Calculated properties

| Compound | Symmetry | System | Functional | Remark | Formation energy [eV per atom] | experiment |
|---|---|---|---|---|---|---|
| cubic Cd3PbS4 | Pm-3m | - | MS2 | doubtful: it includes the strain energy of another functional's geometry | -0.48 | - |
| In5Sn7 | I4mm | - | vdW-DF | - | 0.12 | - |
| PtCu | Amm2 | - | PBE | doubtful: it includes the strain energy of another functional's geometry | 0.06 | - |
| tetragonal zirconium trialuminide | - | - | PBE | - | -0.49 | formation enthalpy = -0.535 eV per atom (at 298 K, by solution calorimetry) |
| KBaPbNbO6 | F-43m | - | LDA | doubtful: it includes the strain energy of another functional's geometry | -2.45 | - |
| rhombohedral CsAgF2 | R-3m | - | PBE | - | -1.72 | - |
| GeHfO4 | P21/m | - | PBE | doubtful: it includes the strain energy of another functional's geometry | -2.47 | - |
| CsLiCoF4 | P21/c | - | PBE+U | - | -2.77 | - |
| rhombohedral Sn5Ga3 | R-3m | - | SevenNet-0 (machine-learned potential) | doubtful: it relaxed to a cell whose proportions differ from the given one's by over 8% | 0.04 | - |
| ZrSnS2Se2 | - | sheet | PBE | - | -0.84 | - |
| cubic RbK2VO3 | P2_13 | - | PBE+U | - | -1.87 | - |
| In3PAsSb | Pm | - | PBE | - | -0.16 | - |
| cubic Cd2MnSiO6 | Fm-3m | - | LDA | not the ground state; doubtful: it includes the strain energy of another functional's geometry | -1.85 | - |
| trigonal HfSi3O8 | P3m1 | - | SevenNet-l3i5+D3(BJ) (machine-learned potential) | - | -2.85 | - |
| tetragonal Ga5P4Sb | I-4 | - | PBE | doubtful: it includes the strain energy of another functional's geometry | -0.32 | - |
| Al2TeSe | - | sheet | PET-OMAD-S+D3(BJ) (machine-learned potential) | - | -0.30 | - |